PBE0 gives Mn5Si3-type Y5Si3 an a-axis length of 8.436 angstrom and a cell parameter along the c axis of 6.374 angstrom. Experimentally, it has a = 8.4, c = 6.3 Å (D8_8).
DFT (PBE) predicts that B2 ScPd has an a-axis length of 3.314 angstrom. In experiments on it, a = 3.283 Å (experimental lattice constant quoted from earlier work).
HSE06 hybrid DFT predicts that scheelite SrWO4 (space group I41/a) has an a-axis length of 5.448 angstrom and a cell parameter along the c axis of 11.979 angstrom. In the lab, SrWO4 (I41/a) shows a = 5.4, c = 11.9 Å (tetragonal).
vdW-DF2 predicts that hexagonal Fe2BP3O12 (space group P63/m) has an a-axis length of 8.173 angstrom and a cell parameter along the c axis of 7.597 angstrom. When it is measured, a = 8.035, c = 7.416 Å (hexagonal, single crystal).
HSEsol predicts that tetragonal TlSe (space group I4/mcm) has an a-axis length of 7.982 angstrom and a cell parameter along the c axis of 6.953 angstrom. When TlSe (I4/mcm) is measured, a = 8.03, c = 7.014 Å.
vdW-DF3-opt2 gives orthorhombic YTe3 (space group Cmcm) an a-axis length of 4.315 angstrom, a b-axis length of 25.532 angstrom and a cell parameter along the c axis of 4.323 angstrom.
rVV10 predicts that triclinic Na2Be4(B2O5)(BO3)2 (space group P1) has an a-axis length of 8.923 angstrom, a b-axis length of 12.774 angstrom, a cell parameter along the c axis of 15.365 angstrom, a lattice angle α of 89.97 °, a crystallographic angle β of 89.98 ° and a lattice angle γ of 69.45 °.
optB86b-vdW predicts that tetragonal InPS4 (space group I-4) has an a-axis length of 5.640 angstrom and a cell parameter along the c axis of 9.095 angstrom. When InPS4 (I-4) is measured, a = 5.623 Å (tetragonal).
MS2 predicts that tetragonal Ba4Ga4SnSe12 (space group P-421c) has an a-axis length of 13.767 angstrom and a cell parameter along the c axis of 6.508 angstrom. When it is measured, a = 13.607, c = 6.51 Å (153 K, diffraction).
DFT (PBE) gives 1T-TiSe2 an a-axis length of 3.541 angstrom and a cell parameter along the c axis of 6.729 angstrom. When it is measured, a = 3.53, c = 6 Å (CdI2 type).
BLYP gives SmAlO3 perovskite an a-axis length of 5.423 angstrom, a b-axis length of 7.611 angstrom and a cell parameter along the c axis of 5.361 angstrom. When it is measured, a = 5.29, b = 7.474, c = 5.291 Å (diffraction, on the paper's own axes).
r²SCAN0 gives tetragonal TmNi2B2C (space group I4/mmm) an a-axis length of 3.480 angstrom and a cell parameter along the c axis of 10.189 angstrom. In experiments on it, a = 3.49, c = 10.628 Å (5 K, 11B-enriched, neutron powder diffraction).
revPBE+D3 gives roquesite (CuInS2) an a-axis length of 5.481 angstrom and a cell parameter along the c axis of 11.048 angstrom. As measured, it has a = 5.52 Å (298 K).
HSE06 hybrid DFT predicts that vacancy-ordered double perovskite Cs2TeBr6 (space group Fm-3m) has an a-axis length of 11.222 angstrom. In the lab, it shows a = 10.873 Å (diffraction).
LAK predicts that Nb4AlC3 (space group P63/mmc) has an a-axis length of 3.162 angstrom and a cell parameter along the c axis of 24.477 angstrom. As measured, it has a = 3.13, c = 24.12 Å.
revPBE+D3 predicts that tetragonal Hf2Au (space group I4/mmm) has an a-axis length of 3.202 angstrom and a cell parameter along the c axis of 11.616 angstrom. In the lab, it shows a = 3.231, c = 11.606 Å (C11b).
DFT-LDA gives 1T-TiTe2 (space group P-3m1) an a-axis length of 3.666 angstrom and a cell parameter along the c axis of 6.335 angstrom. Experimentally, it has a = 3.766, c = 6.491 Å (octahedral coordination).
r2SCAN meta-GGA gives tetragonal Ca12Al14O33 (space group I-4) an a-axis length of 12.003 angstrom and a cell parameter along the c axis of 11.904 angstrom.
revPBE+D3 gives orthorhombic CaTaO2N (space group Pmc21) an a-axis length of 7.792 angstrom, a b-axis length of 5.551 angstrom and a cell parameter along the c axis of 5.662 angstrom.
vdW-DF3-opt2 gives Cu3Mg(OH)6Cl2 (space group P-3m1) an a-axis length of 6.238 angstrom and a cell parameter along the c axis of 5.726 angstrom. Experiment gives it a = 6.273, c = 5.747 Å (293 K, diffraction).
HSEsol predicts that monoclinic Al2Mo3O12 has an a-axis length of 15.417 angstrom, a b-axis length of 9.082 angstrom, a cell parameter along the c axis of 15.417 angstrom and a crystallographic angle β of 108.63 °.
r²SCAN+D4 gives delafossite CuAlO2 (space group R-3m) an a-axis length of 2.835 angstrom and a cell parameter along the c axis of 16.914 angstrom. Measurements on CuAlO2 (R-3m) find a = 2.861, c = 16.974 Å (powder X-ray diffraction).
optB86b-vdW gives C15 ScCo2 an a-axis length of 6.822 angstrom. In the lab, ScCo2 (Fd-3m) shows a = 6.928 Å (MgCu2 type).
r²SCAN0 gives melilite-type Ca2MgSi2O7 an a-axis length of 7.788 angstrom and a cell parameter along the c axis of 4.964 angstrom. Experimentally, Ca2MgSi2O7 (P-421m) has a = 7.843, c = 5.01 Å (melilite, 298 K, X-ray diffraction).